DFT results

HSE06+D3 gives alpha-Zn2SiO4 a calculated smallest direct gap of 4.88 eV. When it is measured, the band gap is 5.4 eV (willemite). r2SCAN gives cubic Lu2O3 a volume of 14.0 Å³ per atom. In experiments on Lu2O3 (Ia-3), the volume is 14.04 Å³/atom (diffraction). RPBE predicts that monoclinic CaAlSiN3 (Cc, monoclinic) has a formation energy per atom of -1.12 eV atom⁻¹. PBEsol predicts that AlVTe2O8 (P21/c) has a volume of 12.7 Å³ per atom. As measured, it has a volume of 13.05 Å³/atom (298 K, diffraction). PBE+D3 gives YFe3 (R-3m) a total magnetic moment per atom of 1.27 Bohr magnetons per atom. In the lab, it shows a net moment of 1.33 μB/atom (at 2 K, by SQUID magnetometry, on a polycrystal). PET-OMat (a learned potential that was trained on PBE), at its own relaxed structure and not DFT's predicts that trigonal Mg3Sb2 has a volume of 26.5 Å³ per atom. Experiment gives it a volume of 26.18 Å³/atom (diffraction). PBE0 predicts that orthorhombic Ba3P3O10Cl (Pca21, orthorhombic) (on the r2SCAN structure) has a calculated smallest direct gap of 7.79 eV. PBE predicts that B2 ZrCo (Pm-3m, cubic) has a volume of 16.3 Å³ per atom. In the lab, ZrCo (Pm-3m) shows a volume of 16.29 Å³/atom (diffraction). CAM-B3LYP predicts that foordite (SnNb2O6) (on the r2SCAN structure) has a calculated smallest direct gap of 5.51 eV. G₀W₀@HSE06 gives trigonal CaZn2P2 (P-3m1, trigonal) (on the r2SCAN structure) a calculated smallest direct gap of 2.24 eV. r2SCAN predicts that fcc Ca (Fm-3m) has a cohesive energy E_coh of 2.09 eV atom⁻¹. Measurements on Ca (Fm-3m) find a cohesive energy of 1.83 eV per atom. BLYP predicts that K2SiO3 (P21/c) (remark: it relaxed far from the starting structure) has a cell length a of 6.367 Å, a lattice parameter b of 13.591 Å, a c lattice constant of 16.132 Å and a β of 108.71 °. optB86b-vdW gives orthorhombic GdSi (Pnma, orthorhombic) a cell length a of 7.985 Å, a lattice parameter b of 3.849 Å and a c lattice constant of 5.736 Å. Experiment gives it a = 7.973, b = 3.858, c = 5.753 Å (diffraction, on the paper's own axes). r2SCAN0 predicts that rhombohedral NaYbS2 (R-3m, rhombohedral) has a calculated Eg of 3.95 eV. As measured, it has a band gap of 2.7 eV (optical absorption). PBE+D3 predicts that barite-type KClO4 has an electronic contribution to the dielectric constant of 2.24. HSE06+D3 predicts that eulytine (Bi4Si3O12) has a volume of 14.0 Å³ per atom. In experiments on Bi4Si3O12 (I-43d), the volume is 14.38 Å³/atom (diffraction).